crystal & symmetry & system & theory & remark & result & experiment \\
\hline
intermetallic Zr2CoGa3 & #194 & (10-10) slab, d_slab = 9.0 Å & DFT (r2SCAN) & - & density of electronic states g(E) within roughly 0.2 eV on either side of the Fermi level 0.862 states/eV per atom & - \\
intermetallic MnCo5 & #123 & (101) slab, d_slab = 7.1 Å & hybrid DFT (HSE06) & - & density of electronic states g(E) within roughly 0.2 eV on either side of the Fermi level 0.227 states/eV per atom; spin polarization near E_F 0.27 %; highest spin moment of any atom 3.874 μ_B & - \\
intermetallic FePt4Pd & - & slab cut parallel to the (101) plane, thickness ~11 Å, Au replacing the outermost Pt atoms & DFT-PBEsol & - & density of electronic states g(E) within roughly 0.2 eV on either side of the Fermi level 1.203 states/eV per atom; spin polarization near E_F -5.64 %; highest spin moment of any atom 3.063 μ_B & - \\
scandium silver aluminum germanide (Sc3AgAl3Ge2) & #189 & - & hybrid DFT (HSE06) & - & density of electronic states g(E) within roughly 0.2 eV on either side of the Fermi level 0.429 states/eV per atom & - \\
yttrium nickel germanide (Y2NiGe) & #11 & (010) slab, d_slab = 8.2 Å & DFT (r2SCAN) & - & density of electronic states g(E) within roughly 0.2 eV on either side of the Fermi level 0.414 states/eV per atom & - \\
yttrium gold silicide (Y2AuSi2) & #127 & - & DFT-PBEsol & - & density of electronic states g(E) within roughly 0.2 eV on either side of the Fermi level 0.578 states/eV per atom & - \\
yttrium scandium sulfide (YSc2S3) & #164 & (11-20) slab, d_slab = 5.6 Å & SOGGA & - & density of electronic states g(E) within roughly 0.2 eV on either side of the Fermi level 0.599 states/eV per atom & - \\
LuLaO2 & R-3m & (11-20) surface, 8.4 Å film & DFT (r2SCAN) & - & density of electronic states g(E) within roughly 0.2 eV on either side of the Fermi level 0.453 states/eV per atom & - \\
intermetallic LaPtAuAl2 & #129 & (100) slab, d_slab = 4.4 Å & hybrid DFT (HSE06) & - & density of electronic states g(E) within roughly 0.2 eV on either side of the Fermi level 0.389 states/eV per atom & - \\
CuOPU & #129 & - & rVV10 & - & density of electronic states g(E) within roughly 0.2 eV on either side of the Fermi level 1.173 states/eV per atom; spin polarization near E_F 95.68 %; highest spin moment of any atom 1.659 μ_B & ordered moment 2.42 μB (for U, 2 K, neutron powder diffraction) \\
scandium palladium arsenide (ScPd7As2) & #139 & - & hybrid DFT (HSE06) & - & density of electronic states g(E) within roughly 0.2 eV on either side of the Fermi level 0.324 states/eV per atom & - \\
intermetallic Ti2Sn & - & slab cut parallel to the (10-10) plane, thickness ~8 Å, Ga replacing the outermost Sn atoms & WC & - & density of electronic states g(E) within roughly 0.2 eV on either side of the Fermi level 1.269 states/eV per atom; spin polarization near E_F -3.99 %; highest spin moment of any atom 0.346 μ_B & - \\
intermetallic Mg4Au3Ga & #123 & (110) slab, d_slab = 11.6 Å & OFR2 & - & density of electronic states g(E) within roughly 0.2 eV on either side of the Fermi level 0.351 states/eV per atom & - \\
chromium gallium carbide (Cr2GaC) & #160 & - & hybrid DFT (HSE06) & - & density of electronic states g(E) within roughly 0.2 eV on either side of the Fermi level 0.280 states/eV per atom; mean magnitude of the group velocity on the Fermi surface 4.482 10⁵ m/s & - \\
intermetallic HfPtCuIn & #216 & - & TM & - & density of electronic states g(E) within roughly 0.2 eV on either side of the Fermi level 0.366 states/eV per atom; mean magnitude of the group velocity on the Fermi surface 4.598 10⁵ m/s & - \\
intermetallic SrPtGa & #187 & (11-20) slab, d_slab = 10.8 Å & DFT (r2SCAN) & doubtful & density of electronic states g(E) within roughly 0.2 eV on either side of the Fermi level 0.450 states/eV per atom & - \\
hafnium cobalt germanide (HfCoGe) & #62 & (100) slab, d_slab = 16.0 Å & DFT (LDA) & - & density of electronic states g(E) within roughly 0.2 eV on either side of the Fermi level 0.730 states/eV per atom & - \\
intermetallic Zr4Al & #87 & (001) slab, d_slab = 4.2 Å & r2SCAN+rVV10 & - & density of electronic states g(E) within roughly 0.2 eV on either side of the Fermi level 1.303 states/eV per atom & - \\
intermetallic TaNi2Al & - & slab cut parallel to the (110) plane, thickness: approx. 13 Å & hybrid DFT (HSE06) & - & density of electronic states g(E) within roughly 0.2 eV on either side of the Fermi level 0.388 states/eV per atom & - \\
S2Sn3Te2 & #12 & - & DFT (LDA) & - & density of electronic states g(E) within roughly 0.2 eV on either side of the Fermi level 0.400 states/eV per atom & - \\
intermetallic Hf2AgZn2 & #127 & - & optB88-vdW & - & density of electronic states g(E) within roughly 0.2 eV on either side of the Fermi level 0.641 states/eV per atom & - \\
zirconium titanium arsenide (ZrTiAs) & #139 & (100) slab, d_slab = 5.6 Å & DFT-PBEsol & - & density of electronic states g(E) within roughly 0.2 eV on either side of the Fermi level 1.491 states/eV per atom & - \\
intermetallic TiPd2Sn & #139 & (100) slab, d_slab = 4.3 Å & TM & - & density of electronic states g(E) within roughly 0.2 eV on either side of the Fermi level 0.841 states/eV per atom & - \\
Hf2TaNi & P4/mmm & - & rev-vdW-DF2 & - & density of electronic states g(E) within roughly 0.2 eV on either side of the Fermi level 0.756 states/eV per atom; mean magnitude of the group velocity on the Fermi surface 3.146 10⁵ m/s & - \\